First-principles data

Compound & Symmetry & System & Functional & Result & lab value \\
\hline
AlCu$_{4}$ & P2$_{1}$3 & - & r²SCAN & lattice parameter a 6.250 Å; mass per unit volume 7.649 g/cm^3; mean nearest-neighbor separation 2.448 Å; min. Al–1NN distance 2.358 Å; longest Al–X distance (X = first-shell neighbor) 2.648 Å & - \\
Ni$_{9}$Pt & P$\bar{6}$m2 & in the ferromagnetic phase & GGA-PBEsol & lattice parameter a 2.522 Å; unit-cell parameter c 20.14 Å; mass per unit volume 10.83 g/cm^3; mean nearest-neighbor separation 2.449 Å & - \\
Fe$_{2}$Te$_{3}$Tl & Cmcm & FM configuration & GGA-PBEsol & lattice parameter a 9.773 Å; b-axis lattice constant 12.27 Å; unit-cell parameter c 5.034 Å; mass per unit volume 7.688 g/cm^3; mean nearest-neighbor separation 2.628 Å & - \\
Pb$_{3}$S$_{3}$SnTe & Amm2 & - & r²SCAN & lattice parameter a 4.295 Å; b-axis lattice constant 12.18 Å; unit-cell parameter c 8.670 Å; mass per unit volume 7.060 g/cm^3; mean nearest-neighbor separation 2.928 Å & - \\
Ge$_{2}$Ru$_{3}$SiZr$_{3}$ & P$\bar{6}$2m & - & r²SCAN & lattice parameter a 6.770 Å; unit-cell parameter c 3.684 Å; mass per unit volume 8.520 g/cm^3; mean nearest-neighbor separation 2.594 Å & - \\
MgZn5S6 & C222 & -3% uniaxial strain along [001] & r²SCAN & lattice parameter a 5.495 Å; b-axis lattice constant 16.50 Å; unit-cell parameter c 5.266 Å; mass per unit volume 3.782 g/cm^3; mean nearest-neighbor separation 2.339 Å; min. Mg–1NN distance 2.416 Å & - \\
SrAuO2 & C2/m & -1% uniaxial strain along [010] & HSE & lattice parameter a 7.107 Å; b-axis lattice constant 9.773 Å; unit-cell parameter c 3.645 Å; mass per unit volume 8.307 g/cm^3; mean nearest-neighbor separation 2.156 Å; min. Sr–1NN distance 2.580 Å & - \\
C$_{4}$H$_{6}$N$_{6}$O$_{3}$ & C2/c & - & r2SCAN+D3(BJ) & lattice parameter a 12.75 Å; b-axis lattice constant 8.870 Å; mass per unit volume 1.736 g/cm^3; mean nearest-neighbor separation 1.148 Å; lattice parameter β (conventional cell) 114.0 deg & a = 12.844, b = 8.919, c = 6.988 Å (100 K, X-ray diffraction, on the paper's own axes) \\
Ge$_{2}$PbSn & Pmc2$_{1}$ & - & r²SCAN & lattice parameter a 4.387 Å; b-axis lattice constant 7.616 Å; unit-cell parameter c 7.234 Å; mass per unit volume 6.474 g/cm^3; mean nearest-neighbor separation 2.673 Å & - \\
O$_{3}$PdTe & P2$_{1}$/m & - & r2SCAN+rVV10 & lattice parameter a 3.883 Å; b-axis lattice constant 6.236 Å; unit-cell parameter c 6.383 Å; mass per unit volume 6.215 g/cm^3; mean nearest-neighbor separation 1.931 Å; lattice parameter β (conventional cell) 102.8 deg & - \\
Ag$_{3}$Ni$_{2}$Y$_{3}$ & P$\bar{6}$2m & +2% isotropic strain within the (0001) plane & r²SCAN & lattice parameter a 7.328 Å; unit-cell parameter c 3.552 Å; mass per unit volume 7.114 g/cm^3; mean nearest-neighbor separation 2.851 Å; min. Ni–1NN distance 2.828 Å; longest Ni–X distance (X = first-shell neighbor) 2.891 Å & - \\
Hf5Zn3 & P4/mmm & - & r²SCAN & lattice parameter a 3.228 Å; unit-cell parameter c 14.55 Å; mass per unit volume 11.92 g/cm^3; mean nearest-neighbor separation 2.872 Å; min. Zn–1NN distance 2.847 Å; longest Zn–X distance (X = first-shell neighbor) 3.228 Å & - \\
Fe2Mn3Pt & P-3m1 & - & GGA-PBEsol & lattice parameter a 4.075 Å; unit-cell parameter c 5.041 Å; mass per unit volume 10.80 g/cm^3; mean nearest-neighbor separation 2.449 Å; min. Pt–1NN distance 2.520 Å; longest Pt–X distance (X = first-shell neighbor) 2.541 Å & - \\
FeV$_{6}$W & Amm2 & - & GGA-PBEsol & lattice parameter a 4.163 Å; b-axis lattice constant 5.923 Å; unit-cell parameter c 8.317 Å; mass per unit volume 8.832 g/cm^3; mean nearest-neighbor separation 2.534 Å & - \\
C$_{5}$H$_{5}$NTe$_{3}$ & P$\bar{1}$ & -1.2% isotropic strain within the (001) plane & r2SCAN+D3(BJ) & lattice parameter a 4.412 Å; b-axis lattice constant 7.122 Å; unit-cell parameter c 13.64 Å; mass per unit volume 3.739 g/cm^3; mean nearest-neighbor separation 1.398 Å; min. C–1NN distance 1.086 Å & - \\
Ca$_{3}$NP$_{2}$Y & Immm & uniaxial strain ε = -1.5% along [001] & r²SCAN & lattice parameter a 4.574 Å; b-axis lattice constant 4.610 Å; unit-cell parameter c 14.64 Å; mass per unit volume 3.066 g/cm^3; mean nearest-neighbor separation 2.514 Å; min. N–1NN distance 2.287 Å & - \\